Simulation summary

1. Rh3Al (P4/mbm): DFT (PBEsol) ρ 10.31 g/cm^3, mean distance to the closest neighbouring atom 2.517 Å, cell length a 5.161 Å, c-axis lattice parameter 4.058 Å, average first-shell bond length around the Rh site 2.716 Å [experiment: Rh3Al (phase not stated): density 10.089 g/cm³ (X-ray)]
2. NaAuS₂ (P4/mbm): HSEsol theoretical bandgap 1.6 eV
3. W₂GeC (P6₃/mmc), constrained to the Nb₂GeC lattice: r2SCAN meta-GGA lowest Γ-point phonon frequency excluding acoustic modes (imaginary reported as negative) 43.32 cm⁻¹
4. MnSnF₆ (Fm3̄m): PET-OMat-S (machine-learned potential) (remark: not the ground state) volume per atom 18 Å³ per atom [experiment: MnSnF6 (R-3): volume 14.93 Å³/atom (diffraction)]
5. Ca₃Hf₃Sb₂P₄ (P1̄): HSE06 hybrid DFT volume per atom 23 Å³ per atom
6. Ir₂ZnAl (P4/mmm): HSE06 hybrid DFT E_form -0.8 eV/atom
7. ZrRuFeSn (F4̄3m), under uniaxial strain of +0.8% in the [110] direction: DFT (PBEsol) volume per atom 16 Å³ per atom
8. ordered Lu₂In₀.₅Ga₀.₅N₃ (P2/m): optB86b-vdW theoretical bandgap 1.0 eV
9. CaCdSi₂N₄ (I4̄): DFT (PBEsol) lowest Γ-point phonon frequency excluding acoustic modes (imaginary reported as negative) 136.7 cm⁻¹, ε∞ (isotropic average) 5.571, isotropically averaged refractive index n(λ → ∞) 2.360, signed birefringence (nε − nω) -0.053
10. Zr4Pt3NiGe4 (R3m): r2SCAN meta-GGA average electron effective mass 1.27 m₀
11. Ba2LaRuO6 (R-3), +2% uniaxial strain along [11-20]: optB88-vdW (remark: not the ground state) highest spin moment of any atom 1.959 Bohr magnetons [experiment: unstrained Ba2LaRuO6 (P-1): ordered moment 1.96 μB (powder, for Ru, neutron diffraction)]
12. In₂SnSi₃O₁₁ (P1): MS1 harmonic average of the effective mass of holes over crystal directions 5.382 m₀
13. Ba₂Mn₃As₂O₂ (I4̄m2): MACE-MPA-0 (machine-learned potential) volume per atom 21 Å³ per atom
14. Au₅Al (Cmmm): DFT (PBEsol) volume per atom 17 Å³ per atom
15. Ca4N2ClI (R-3m), +2.4% biaxial strain in the (11-20) plane: GAM volume per atom 23 Å³ per atom
16. YHfRuIr (I4/mmm): DFT-LDA mean density of states in a window of roughly ±0.4 eV centred on EF 0.424 states/eV per atom
17. B₅PAsSb₃ (R3m), (101̄0) plane strained biaxially by +0.75%: CHGNet 0.3.0 (machine-learned potential) (remark: without LO-TO splitting) top zone-centre optical mode 833 cm⁻¹
18. SrAlGaB₂O₇ (R3), (0001) plane strained biaxially by -3%: r2SCAN meta-GGA volume per atom 14 Å³ per atom
19. ordered AgAuBr₁.₅Cl₂.₅ (P1): r2SCAN+D3(BJ) theoretical bandgap 0.7 eV
20. SrAl₅ (F4̄3m): DFT (PBEsol) Drude ħω_p (rms average over x, y and z) 6.482 eV, ρ × λ (directional average) 8.730 10⁻¹⁶ Ω m²
21. Hf2P2Se (P-3m1): r2SCAN meta-GGA volume per atom 21 Å³ per atom
22. ordered WSe₀.₇₅S₀.₇₅Te₀.₅ (P1): SevenNet-0+D3(BJ) (machine-learned potential) polycrystalline shear modulus in the Voigt-Reuss-Hill approximation 12.61 GPa, modulus of elasticity (Hill average) 34.85 GPa, largest normal-mode wavenumber at the simulation cell's Brillouin-zone center 364.3 cm⁻¹, energy relative to the composition-weighted average of W₂S₃Te and W₂Se₃Te in their Cm forms 3.657 meV atom⁻¹, polycrystalline Poisson's ratio ν (Hill average) 0.382
23. Ba₂Cu₃AgO₄ (C2/m), 1.5 GPa: PET-OMat-S (machine-learned potential) (remark: without LO-TO splitting) top zone-centre optical mode 608 cm⁻¹
24. VSi (P2₁3): PET-OMAD-S (machine-learned potential) (remark: without LO-TO splitting) top zone-centre optical mode 457 cm⁻¹